* SnNCl [P3m1]: PET-OMAD-S+D3(BJ) (machine-learned potential) volume 17.2 Å³ per atom
* B2 MnNi [#221], at 10 GPa: MEAM (force field) volume 11.1 Å³ per atom [experimental value: MnNi (Pm-3m) at ambient pressure: volume = 13.23 Å³/atom (diffraction)]
* O8Si3Sn [#5]: rigid-ion Morse (force field) volume 14.8 Å³ per atom
* BaHfO6PbZr [#47]: DFT-PBEsol volume 14.3 Å³ per atom
* Al3As2BSb2 [#25]: DFT-PBEsol volume 23.2 Å³ per atom
* Zr3TaTe8 [P2/m]: PBE+D3(BJ) volume 27.2 Å³ per atom
* AgBSi [#194]: DFT-PBEsol volume 13.7 Å³ per atom
* Ba2O6SnTi [#123]: DFT-PBEsol volume 13.3 Å³ per atom
* Li2O6TiW [#123]: DFT (r2SCAN) volume 11.3 Å³ per atom
* CsO6Te2 [#166], -1% biaxial strain in the (11-20) plane: PET-MAD-S 1.6 (machine-learned potential) volume 15.6 Å³ per atom [experimental value: unstrained CsO6Te2 (R-3m): volume = 15.51 Å³/atom (110 K, diffraction)]
* In [I4/mmm]: PBE+D3(BJ) volume 26.1 Å³ per atom [experimental value: volume = 26.02 Å³/atom (diffraction)]
* LaY3O6 [R3], -1.5% biaxial strain in the (0001) plane: CHGNet 0.3.0 (machine-learned potential) volume 15.5 Å³ per atom
* Ni3Sb2Sn2 [#12], -1% biaxial strain in the (100) plane: PET-OMAD-S (machine-learned potential) volume 17.6 Å³ per atom
* Ru2RhNiAl4 [R-3m], -1% uniaxial strain along [0001]: PW91 volume 13.1 Å³ per atom
* Ba2LaNbO6 [C2/m]: RPBE volume 17.0 Å³ per atom [experimental value: volume = 15.61 Å³/atom (300 K, diffraction)]
* HfO6SnSr2 [#123], at 3 GPa: DFT (LDA) volume 13.0 Å³ per atom
* L12 NiPt3 [Pm-3m]: DFT (LDA) volume 13.7 Å³ per atom
* Ta3As5 [Pmmm]: DFT (r2SCAN) volume 17.1 Å³ per atom
* Br4Ge [#14], +4.5% biaxial strain in the (001) plane: rev-vdW-DF2 volume 36.5 Å³ per atom [experimental value: unstrained Br4Ge (P21/c): volume = 34.68 Å³/atom (93 K, diffraction)]
* Mo2SSe3 [#187]: PBE+D3(BJ) volume 19.1 Å³ per atom
* HgSeSnTe [#46]: DFT (r2SCAN) volume 29.8 Å³ per atom
* C40 HfSn2, -1.2% biaxial strain in the (0001) plane: DFT (r2SCAN) volume 21.8 Å³ per atom
* GaCrP [P-62m]: DFT-PBEsol volume 12.8 Å³ per atom
* PtNiGe2 [Pmc21]: PET-OMat-S (machine-learned potential) volume 15.2 Å³ per atom
* cubic NZr: optB88-vdW volume 12.1 Å³ per atom [experimental value: volume = 11.99 Å³/atom (diffraction)]
* Li6ZnO4 [P42/nmc]: rigid-ion Morse (force field) volume 9.1 Å³ per atom
* B2Co2FeNi [#8], +2% biaxial strain in the (001) plane: DFT-PBE volume 9.0 Å³ per atom
* Hg2PCl [R3m]: SevenNet-l3i5 (machine-learned potential) volume 30.3 Å³ per atom
* Ge3SnTe4 [#12], -3.6% uniaxial strain along [100]: DFT (r2SCAN) volume 27.6 Å³ per atom
* HgPbTe2 [#166]: PET-OMat-S (machine-learned potential) volume 32.2 Å³ per atom
* FeLiO4P [#148]: DFT-PBE (remark: not the ground state) volume 11.7 Å³ per atom [experimental value: FeLiO4P (Pnma): volume = 10.41 Å³/atom (293 K, diffraction)]
* H2O2Pt [#164]: DFT (LDA) volume 8.1 Å³ per atom